Within HISS, AuCaP in Amm2 is found to have a mean density of states in a window of roughly ±0.4 eV centred on E_F of 0.156 states/eV per atom.
Within hybrid DFT (HSE06), Cd3Zn4S6Se in R3m is found to have a theoretical VBM–CBM gap of 2.25 eV.
Within DD-r²SCANH, HgCd2Te3 in Cmc21 is found to have a theoretical lowest direct bandgap of 1.197 eV.
SrRaSeTe in R3m (on the lattice of BaSrSeTe) was studied in HISS, where its theoretical lowest direct bandgap equals 3.232 eV.
Zn2CdTe3 in Cc was studied in DFT (r2SCAN), where its mean nearest-neighbour (NN) distance of zinc for a coordination number of 4 equals 2.656 Å.
Within DFT-LDA, NiCo5Ir2Ge4 in Fmm2 is found to have a theoretical VBM–CBM gap of 0.00 eV.
TiZrSi in P-62m was studied in DFT (r2SCAN), where its cell length a equals 7.026 Å, its unit-cell parameter c equals 3.704 Å, its density equals 5.259 g cm⁻³ and its average nearest-neighbour interatomic distance equals 2.669 Å.
Within DFT (r2SCAN), IrRh2 in P-3m1 is found to have a phonon contribution to the basal-plane electrical resistivity at room temperature of 5.175 uOhm cm, a phonon contribution to the c-axis resistivity at room temperature of 5.777 uOhm cm, a λ of 0.405 and an electron mean free path at room temperature of 7.831 nm.
ordered In0.4Ga0.6As0.2P0.8 in Imm2 was studied in hybrid DFT (HSE06), where its average electron effective mass equals 0.10 mₑ.
BaLa2TiO6 in R3 was studied in PBE0, where its theoretical VBM–CBM gap equals 5.79 eV.
Within optB88-vdW, Li2TeI6 in P-31m is found to have a cell volume per atom of 35.3 Å3/atom.
Within PET-OMat-S (machine-learned potential), In2Au2Lu in I4/mmm is found to have a lowest optical-branch frequency at the BZ center (negative for an imaginary mode) of 28.18 cm^-1.
Within PET-MAD-S 1.6 (machine-learned potential), InPd2W in P4/mmm is found to have an E_f of -0.12 eV/atom.
Within PET-MAD-S 1.6 (machine-learned potential), In2PBi in R3m is found to have an E_f of -0.14 eV/atom.
GaCdSbSe in R3m was studied in DFT (PBEsol) (remark: without LO-TO splitting), where its highest Γ-point phonon frequency equals 221 cm^-1.
Co2GaGe in Fm-3m was studied in HSEsol (remark: without LO-TO splitting), where its highest Γ-point phonon frequency equals 227 cm^-1.
Within DFT (r2SCAN), SnMgPb2Te4 in R3m is found to have a theoretical lowest direct bandgap of 0.880 eV.
Lu2NBi in P4/nmm was studied in DFT (r2SCAN), where its lowest optical-branch frequency at the BZ center (negative for an imaginary mode) equals 48.08 cm^-1.
RuZrI6 in P31m was studied in rVV10 (remark: without LO-TO splitting), where its highest Γ-point phonon frequency equals 194 cm^-1.
Within PET-MAD-S 1.6 (machine-learned potential), Pd3PtSr2 in R-3m (+1.6% biaxial strain in the (10-10) plane, other dimensions held) is found to have a lowest optical-branch frequency at the BZ center (negative for an imaginary mode) of 78.25 cm^-1.
Within DFT (PBEsol), Y3RuAu2 in P4/mmm is found to have a c33 of 156.9 GPa, a c44 of 39.41 GPa, a ħω_p (directional average) of 4.809 eV, an in-plane Drude plasma frequency of 4.770 eV, an intraband plasma energy for polarisation parallel to the c axis of 4.885 eV and a (ρλ)_avg over directions of 12.79 10⁻¹⁶ Ω m².
AuGaSiSe4 in I-4 was studied in PET-OMAD-S (machine-learned potential), where its cell volume per atom equals 24.2 Å3/atom.
Within DFT (r2SCAN), AgCu2W in P4/mmm is found to have a mean density of states in a window of roughly ±0.2 eV centred on E_F of 0.505 states/eV per atom, a ⟨v_F⟩ of 5.090 10⁵ m/s, a ħω_p (directional average) of 5.966 eV, an in-plane Drude plasma frequency of 6.660 eV, an intraband plasma energy for polarisation parallel to the c axis of 4.251 eV and a (ρλ)_avg over directions of 10.03 10⁻¹⁶ Ω m².
YCuSn in P63mc (on the lattice of YAuSn) was studied in DFT (PBEsol), where its mean density of states in a window of roughly ±0.2 eV centred on E_F equals 0.164 states/eV per atom.
Within r²SCAN+D3(BJ), Lu2PbI2 in R-3m (-0.75% biaxial strain in the (0001) plane) is found to have a cell length a of 4.282 Å, a unit-cell parameter c of 31.63 Å, a density of 8.043 g cm⁻³, an average nearest-neighbour interatomic distance of 3.031 Å, a minimum first-shell coordination distance d_min of Pb of 2.972 Å and a maximum first-shell Pb–neighbour separation r_max of 2.972 Å.
Ca2AsPS6 in R3 (+1% biaxial strain in the (0001) plane, other dimensions held) was studied in HSE06+D3, where its average nearest-neighbour interatomic distance equals 2.242 Å, its minimum first-shell coordination distance d_min of Ca equals 2.847 Å and its maximum first-shell Ca–neighbour separation r_max equals 2.917 Å.
Within hybrid DFT (HSE06), ordered Hf0.5Zr0.5O2 in I-4m2 (+1.5% biaxial strain in the (001) plane, other dimensions held) is found to have a theoretical VBM–CBM gap of 5.55 eV.
When LiI (Fm-3m) is measured, the highest zone-centre phonon is 144 cm⁻¹ (film, far-infrared transmission). Within DFT-LDA, LiI in P63/mmc (remark: without LO-TO splitting) is found to have a highest Γ-point phonon frequency of 284 cm^-1.
Within DFT (PBEsol), Au2ZrLaGe2 in P-3m1 is found to have a cell volume per atom of 20.6 Å3/atom.
CaAg2SiSTe3 in Cm was studied in DD-PBE0, where its theoretical lowest direct bandgap equals 2.104 eV.
Within vdW-DF-cx, Hg2SnGeAs2P2 in C2 is found to have a theoretical VBM–CBM gap of 0.00 eV.
Within DFT (PBEsol), CaZn3S2Se2 in Amm2 is found to have an average electron effective mass of 0.15 mₑ.